Computed values

Formula, Symmetry, Case, Theory, Volume [Å³ per atom], experiment
Mg₂Mn₂S₃Se, Cm, -, r2SCAN, 23, -
LiAlO₂, P6₃/mmc, at 8 GPa, HSE06, 9, "LiAlO2 (P41212) at ambient pressure: volume 10.43 Å³/atom (345 K, diffraction)"
CoSn₈, P6̄2m, -, r2SCAN, 25, -
C11H17NO3, P1, at 4 GPa, BEEF-vdW, 7, "C11H17NO3 (P1) at ambient pressure: volume 8.79 Å³/atom (150 K, diffraction)"